Calculated properties

- BaGe2O5 [Cmce, No. 64]: DFT-HSE06 lattice thermal conductivity along a at 300 K by the Boltzmann equation in HSE06 5.73 W/(m K), lattice thermal conductivity along b at 300 K by the Boltzmann equation in HSE06 4.55 W/(m K), lattice thermal conductivity along c at 300 K by the Boltzmann equation in HSE06 2.05 W/(m K), free path beyond which half of the heat is carried at 300 K by the Boltzmann equation in HSE06 35.5 nm, mean lattice thermal conductivity with one isotope of each element at 300 K by the Boltzmann equation in HSE06 4.14 W/(m K), share of the heat-carrying phonons' scattering that is by four-phonon collisions at 300 K by the Boltzmann equation in HSE06 6.6 %
- InAl4N5 [Cc]: DFT-HSE06 lattice thermal conductivity along a at 300 K by the Boltzmann equation in HSE06 73.80 W/(m K), lattice thermal conductivity along b at 300 K by the Boltzmann equation in HSE06 69.11 W/(m K), lattice thermal conductivity along c at 300 K by the Boltzmann equation in HSE06 67.27 W/(m K), free path beyond which half of the heat is carried at 300 K by the Boltzmann equation in HSE06 830.4 nm, mean lattice thermal conductivity with one isotope of each element at 300 K by the Boltzmann equation in HSE06 70.17 W/(m K), share of the heat-carrying phonons' scattering that is by four-phonon collisions at 300 K by the Boltzmann equation in HSE06 2.0 %
- Cs2RbGaOS2 [P2_1/c, No. 14]: DFT-HSE06 lattice thermal conductivity along a at 300 K by the Boltzmann equation in HSE06 0.33 W/(m K), lattice thermal conductivity along b at 300 K by the Boltzmann equation in HSE06 0.27 W/(m K), lattice thermal conductivity along c at 300 K by the Boltzmann equation in HSE06 0.34 W/(m K), free path beyond which half of the heat is carried at 300 K by the Boltzmann equation in HSE06 5.4 nm, mean lattice thermal conductivity with one isotope of each element at 300 K by the Boltzmann equation in HSE06 0.31 W/(m K), share of the heat-carrying phonons' scattering that is by four-phonon collisions at 300 K by the Boltzmann equation in HSE06 22.9 %
- Pt2GeP2S [Pm, No. 6]: DFT-HSE06 lattice thermal conductivity along a at 300 K by the Boltzmann equation in HSE06 49.60 W/(m K), lattice thermal conductivity along b at 300 K by the Boltzmann equation in HSE06 70.45 W/(m K), lattice thermal conductivity along c at 300 K by the Boltzmann equation in HSE06 50.81 W/(m K), free path beyond which half of the heat is carried at 300 K by the Boltzmann equation in HSE06 268.9 nm, mean lattice thermal conductivity with one isotope of each element at 300 K by the Boltzmann equation in HSE06 59.54 W/(m K), share of the heat-carrying phonons' scattering that is by four-phonon collisions at 300 K by the Boltzmann equation in HSE06 2.8 %
- GdCuO2 [Pnma, No. 62]: DFT-HSE06 (remark: without scattering by spins) lattice thermal conductivity along a at 300 K by the Boltzmann equation in HSE06 5.30 W/(m K), lattice thermal conductivity along b at 300 K by the Boltzmann equation in HSE06 10.22 W/(m K), lattice thermal conductivity along c at 300 K by the Boltzmann equation in HSE06 6.65 W/(m K), mean lattice thermal conductivity with one isotope of each element at 300 K by the Boltzmann equation in HSE06 7.48 W/(m K), lattice thermal conductivity in its best direction at 300 K by the Boltzmann equation in HSE06 10.22 W/(m K)
- AgGa2Si2AsP4 [P1]: DFT-HSE06 lattice thermal conductivity along a at 300 K by the Boltzmann equation in HSE06 11.75 W/(m K), lattice thermal conductivity along b at 300 K by the Boltzmann equation in HSE06 13.04 W/(m K), lattice thermal conductivity along c at 300 K by the Boltzmann equation in HSE06 12.68 W/(m K), free path beyond which half of the heat is carried at 300 K by the Boltzmann equation in HSE06 400.7 nm, mean lattice thermal conductivity with one isotope of each element at 300 K by the Boltzmann equation in HSE06 12.67 W/(m K), share of the heat-carrying phonons' scattering that is by four-phonon collisions at 300 K by the Boltzmann equation in HSE06 6.3 %
- Aurivillius-phase SrBi2Ta2O9 [Cmc2_1, No. 36]: DFT-HSE06 lattice thermal conductivity along a at 300 K by the Boltzmann equation in HSE06 0.95 W/(m K), lattice thermal conductivity along b at 300 K by the Boltzmann equation in HSE06 2.11 W/(m K), lattice thermal conductivity along c at 300 K by the Boltzmann equation in HSE06 2.22 W/(m K), free path beyond which half of the heat is carried at 300 K by the Boltzmann equation in HSE06 1.9 nm, mean lattice thermal conductivity with one isotope of each element at 300 K by the Boltzmann equation in HSE06 1.76 W/(m K), share of the heat-carrying phonons' scattering that is by four-phonon collisions at 300 K by the Boltzmann equation in HSE06 14.0 %
- HgBe4I10 [I-4, No. 82]: DFT-HSE06 lattice thermal conductivity along a at 300 K by the Boltzmann equation in HSE06 0.16 W/(m K), lattice thermal conductivity along b at 300 K by the Boltzmann equation in HSE06 0.16 W/(m K), lattice thermal conductivity along c at 300 K by the Boltzmann equation in HSE06 0.24 W/(m K), free path beyond which half of the heat is carried at 300 K by the Boltzmann equation in HSE06 19.8 nm, mean lattice thermal conductivity with one isotope of each element at 300 K by the Boltzmann equation in HSE06 0.19 W/(m K), share of the heat-carrying phonons' scattering that is by four-phonon collisions at 300 K by the Boltzmann equation in HSE06 39.0 %
- Y2(CN2)3 [C2/m, No. 12]: DFT-HSE06 lattice thermal conductivity along a at 300 K by the Boltzmann equation in HSE06 6.27 W/(m K), lattice thermal conductivity along b at 300 K by the Boltzmann equation in HSE06 7.26 W/(m K), lattice thermal conductivity along c at 300 K by the Boltzmann equation in HSE06 12.31 W/(m K), free path beyond which half of the heat is carried at 300 K by the Boltzmann equation in HSE06 34.0 nm, mean lattice thermal conductivity with one isotope of each element at 300 K by the Boltzmann equation in HSE06 8.67 W/(m K), share of the heat-carrying phonons' scattering that is by four-phonon collisions at 300 K by the Boltzmann equation in HSE06 10.4 %
- Sn2GeSi [I-42d, No. 122]: DFT-HSE06 lattice thermal conductivity along a at 300 K by the Boltzmann equation in HSE06 62.94 W/(m K), lattice thermal conductivity along b at 300 K by the Boltzmann equation in HSE06 62.94 W/(m K), lattice thermal conductivity along c at 300 K by the Boltzmann equation in HSE06 59.80 W/(m K), free path beyond which half of the heat is carried at 300 K by the Boltzmann equation in HSE06 2159.4 nm, mean lattice thermal conductivity with one isotope of each element at 300 K by the Boltzmann equation in HSE06 70.47 W/(m K), share of the heat-carrying phonons' scattering that is by four-phonon collisions at 300 K by the Boltzmann equation in HSE06 19.5 %
- PtSiS [Pbca]: DFT-HSE06 lattice thermal conductivity along a at 300 K by the Boltzmann equation in HSE06 38.83 W/(m K), lattice thermal conductivity along b at 300 K by the Boltzmann equation in HSE06 44.19 W/(m K), lattice thermal conductivity along c at 300 K by the Boltzmann equation in HSE06 21.10 W/(m K), free path beyond which half of the heat is carried at 300 K by the Boltzmann equation in HSE06 222.2 nm, mean lattice thermal conductivity with one isotope of each element at 300 K by the Boltzmann equation in HSE06 35.59 W/(m K), share of the heat-carrying phonons' scattering that is by four-phonon collisions at 300 K by the Boltzmann equation in HSE06 3.1 %
- La2O2(O2) [C2/m, No. 12]: DFT-HSE06 lattice thermal conductivity along a at 300 K by the Boltzmann equation in HSE06 8.75 W/(m K), lattice thermal conductivity along b at 300 K by the Boltzmann equation in HSE06 8.54 W/(m K), lattice thermal conductivity along c at 300 K by the Boltzmann equation in HSE06 6.11 W/(m K), free path beyond which half of the heat is carried at 300 K by the Boltzmann equation in HSE06 28.6 nm, mean lattice thermal conductivity with one isotope of each element at 300 K by the Boltzmann equation in HSE06 7.89 W/(m K), share of the heat-carrying phonons' scattering that is by four-phonon collisions at 300 K by the Boltzmann equation in HSE06 5.0 %
- CrF2 [Pbca, No. 61]: DFT-HSE06 (remark: without scattering by spins) lattice thermal conductivity along a at 300 K by the Boltzmann equation in HSE06 8.77 W/(m K), lattice thermal conductivity along b at 300 K by the Boltzmann equation in HSE06 1.49 W/(m K), lattice thermal conductivity along c at 300 K by the Boltzmann equation in HSE06 6.28 W/(m K), mean lattice thermal conductivity with one isotope of each element at 300 K by the Boltzmann equation in HSE06 5.53 W/(m K), lattice thermal conductivity in its best direction at 300 K by the Boltzmann equation in HSE06 8.77 W/(m K)
- CaSnO3 [Pnma]: DFT-HSE06 lattice thermal conductivity along a at 300 K by the Boltzmann equation in HSE06 6.27 W/(m K), lattice thermal conductivity along b at 300 K by the Boltzmann equation in HSE06 6.93 W/(m K), lattice thermal conductivity along c at 300 K by the Boltzmann equation in HSE06 6.80 W/(m K), free path beyond which half of the heat is carried at 300 K by the Boltzmann equation in HSE06 37.6 nm, mean lattice thermal conductivity with one isotope of each element at 300 K by the Boltzmann equation in HSE06 6.73 W/(m K), share of the heat-carrying phonons' scattering that is by four-phonon collisions at 300 K by the Boltzmann equation in HSE06 13.1 % [lab value: thermal conductivity 0.0327 W/(cm K) (318.7 K, specimen density 5.08 g/cm3, 0.57% water absorption), thermal conductivity 0.0333 W/(cm K) (ceramic, 338.6 K, sample density 5.08 g/cm3, water absorption 0.57%, longitudinal heat flow)]
- Sr2PbO4-type Mn2GeO4: DFT-HSE06 (remark: without scattering by spins) lattice thermal conductivity along a at 300 K by the Boltzmann equation in HSE06 6.80 W/(m K), lattice thermal conductivity along b at 300 K by the Boltzmann equation in HSE06 5.51 W/(m K), lattice thermal conductivity along c at 300 K by the Boltzmann equation in HSE06 11.19 W/(m K), mean lattice thermal conductivity with one isotope of each element at 300 K by the Boltzmann equation in HSE06 7.88 W/(m K), lattice thermal conductivity in its best direction at 300 K by the Boltzmann equation in HSE06 11.19 W/(m K)
- AlN [Fm-3m, No. 225]: DFT-HSE06 lattice thermal conductivity along a at 300 K by the Boltzmann equation in HSE06 80.67 W/(m K), lattice thermal conductivity along b at 300 K by the Boltzmann equation in HSE06 80.67 W/(m K), lattice thermal conductivity along c at 300 K by the Boltzmann equation in HSE06 80.67 W/(m K), free path beyond which half of the heat is carried at 300 K by the Boltzmann equation in HSE06 68.0 nm, mean lattice thermal conductivity with one isotope of each element at 300 K by the Boltzmann equation in HSE06 80.72 W/(m K), share of the heat-carrying phonons' scattering that is by four-phonon collisions at 300 K by the Boltzmann equation in HSE06 5.4 % [lab value: AlN (P63mc): thermal conductivity 170 W/(m K) (packaging ceramic); AlN (phase not stated): thermal conductivity 209 W/(m K) (ceramic, sintered with 5% Y2O3 + 1.0% C, yttrium aluminate second phase)]
- CaNiCo2O6 [P6_3/m, No. 176]: DFT-HSE06 lattice thermal conductivity along a at 300 K by the Boltzmann equation in HSE06 56.72 W/(m K), lattice thermal conductivity along b at 300 K by the Boltzmann equation in HSE06 56.72 W/(m K), lattice thermal conductivity along c at 300 K by the Boltzmann equation in HSE06 10.24 W/(m K), free path beyond which half of the heat is carried at 300 K by the Boltzmann equation in HSE06 57.1 nm, mean lattice thermal conductivity with one isotope of each element at 300 K by the Boltzmann equation in HSE06 42.33 W/(m K), share of the heat-carrying phonons' scattering that is by four-phonon collisions at 300 K by the Boltzmann equation in HSE06 5.0 %
- MgNiO2 [P4/nmm, No. 129]: DFT-HSE06 (remark: without scattering by spins) lattice thermal conductivity along a at 300 K by the Boltzmann equation in HSE06 33.01 W/(m K), lattice thermal conductivity along b at 300 K by the Boltzmann equation in HSE06 33.01 W/(m K), lattice thermal conductivity along c at 300 K by the Boltzmann equation in HSE06 21.64 W/(m K), mean lattice thermal conductivity with one isotope of each element at 300 K by the Boltzmann equation in HSE06 30.41 W/(m K), lattice thermal conductivity in its best direction at 300 K by the Boltzmann equation in HSE06 33.01 W/(m K)
- Hg2Ga4GeSiP8 [P2]: DFT-HSE06 lattice thermal conductivity along a at 300 K by the Boltzmann equation in HSE06 9.59 W/(m K), lattice thermal conductivity along b at 300 K by the Boltzmann equation in HSE06 6.83 W/(m K), lattice thermal conductivity along c at 300 K by the Boltzmann equation in HSE06 9.09 W/(m K), free path beyond which half of the heat is carried at 300 K by the Boltzmann equation in HSE06 212.2 nm, mean lattice thermal conductivity with one isotope of each element at 300 K by the Boltzmann equation in HSE06 8.72 W/(m K), share of the heat-carrying phonons' scattering that is by four-phonon collisions at 300 K by the Boltzmann equation in HSE06 12.5 %
- NaTa3Ir3CuSnGeSb2 [R3m, No. 160]: DFT-HSE06 (remark: without scattering by electrons) lattice thermal conductivity along a at 300 K by the Boltzmann equation in HSE06 2.11 W/(m K), lattice thermal conductivity along b at 300 K by the Boltzmann equation in HSE06 2.11 W/(m K), lattice thermal conductivity along c at 300 K by the Boltzmann equation in HSE06 0.21 W/(m K), mean lattice thermal conductivity with one isotope of each element at 300 K by the Boltzmann equation in HSE06 1.49 W/(m K), lattice thermal conductivity in its best direction at 300 K by the Boltzmann equation in HSE06 2.11 W/(m K)
- MnRh2O4 [P2/m]: DFT-HSE06 (remark: without scattering by spins) lattice thermal conductivity along a at 300 K by the Boltzmann equation in HSE06 12.13 W/(m K), lattice thermal conductivity along b at 300 K by the Boltzmann equation in HSE06 14.70 W/(m K), lattice thermal conductivity along c at 300 K by the Boltzmann equation in HSE06 4.57 W/(m K), mean lattice thermal conductivity with one isotope of each element at 300 K by the Boltzmann equation in HSE06 10.02 W/(m K), lattice thermal conductivity in its best direction at 300 K by the Boltzmann equation in HSE06 14.70 W/(m K)
- SrLaMnNbO6 [Pc]: DFT-HSE06 (remark: without scattering by spins) lattice thermal conductivity along a at 300 K by the Boltzmann equation in HSE06 2.77 W/(m K), lattice thermal conductivity along b at 300 K by the Boltzmann equation in HSE06 2.24 W/(m K), lattice thermal conductivity along c at 300 K by the Boltzmann equation in HSE06 2.71 W/(m K), mean lattice thermal conductivity with one isotope of each element at 300 K by the Boltzmann equation in HSE06 2.60 W/(m K), lattice thermal conductivity in its best direction at 300 K by the Boltzmann equation in HSE06 2.87 W/(m K)
- YLF (LiYF4): DFT-HSE06 lattice thermal conductivity along a at 300 K by the Boltzmann equation in HSE06 4.81 W/(m K), lattice thermal conductivity along b at 300 K by the Boltzmann equation in HSE06 4.81 W/(m K), lattice thermal conductivity along c at 300 K by the Boltzmann equation in HSE06 6.21 W/(m K), free path beyond which half of the heat is carried at 300 K by the Boltzmann equation in HSE06 27.0 nm, mean lattice thermal conductivity with one isotope of each element at 300 K by the Boltzmann equation in HSE06 5.29 W/(m K), share of the heat-carrying phonons' scattering that is by four-phonon collisions at 300 K by the Boltzmann equation in HSE06 6.8 % [lab value: thermal conductivity 5.3 W/(m K) (in the basal plane, 300 K), thermal conductivity 5.8 W/(m K) (single crystal, along c)]